Calculated properties

[LDA] PbSnGe2Se4 (space group Pm, monoclinic), biaxially strained by +1.5% in the (001) plane: calculated VBM–CBM gap = 0.6 eV
[PBE0] InBNP (space group P3m1, trigonal): calculated VBM–CBM gap = 1.4 eV
[PBEsol] Ga2InN2Sb (space group P3m1, trigonal): calculated VBM–CBM gap = 0.0 eV
[PBE] BeZnS2 (space group P3m1): calculated VBM–CBM gap = 3.1 eV
[HSE06] TiHfBiLiO6 (space group F-43m, cubic), pressure: 9 GPa: calculated VBM–CBM gap = 2.7 eV
[LDA] AlScBN3 (space group P-3m1, trigonal): calculated VBM–CBM gap = 0.0 eV
[PBE0@PBE] Sn2SSe3 (space group P-3m1, trigonal), biaxially strained by -3% in the (0001) plane: calculated VBM–CBM gap = 1.6 eV
[GW (G0W0 from PBE)] A-type yttrium oxide (space group P-3m1, trigonal): calculated VBM–CBM gap = 5.8 eV; vs experiment: Y2O3 (cubic, Ia-3): band gap = 5.6 eV
[LDA (VWN)] rhombohedral antimony (space group R-3m, rhombohedral): calculated VBM–CBM gap = 0.0 eV; vs experiment: Sb (amorphous): band gap = 0.1 eV
[HSE06] zinc-blende CuCl (space group F-43m): calculated VBM–CBM gap = 2.3 eV; vs experiment: band gap = 3.4 eV (0 K)
[HSE06] GaInS2, sheet, constrained to the InGaSe2 lattice: calculated VBM–CBM gap = 1.9 eV
[PBE] VHf2 (space group P-3m1, trigonal): calculated VBM–CBM gap = 0.0 eV
[r²SCAN] AlGa2InO6 (space group Cm, monoclinic), pressure: 9 GPa: calculated VBM–CBM gap = 3.1 eV
[LAK] SrPbO3 (strontium plumbate) (space group I4/mcm, tetragonal): calculated VBM–CBM gap = 0.5 eV; vs experiment: SrPbO3 (Pnma): band gap = 1.76 eV (optical)
[GW (G0W0 from PBE)] Sb2Se2Te (space group R-3m): calculated VBM–CBM gap = 0.3 eV
[PBE0@PBE] Sn2SiGeO8 (space group Immm), +2% biaxial strain in the (001) plane: calculated VBM–CBM gap = 3.0 eV